[r2SCAN+rVV10] Cs2PdBi2 (space group #63): volume = 38.7 Å³/atom
[r²SCAN] TaRhP (space group Pnma): volume = 14.1 Å³/atom
[r²SCAN] Rb2KInF6 (space group R3): volume = 20.0 Å³/atom; vs experiment: Rb2KInF6 (Fm-3m): volume = 18.78 Å³/atom (298 K, diffraction)
[r²SCAN] rock-salt rhenium monocarbide, spin-restricted: volume = 10.2 Å³/atom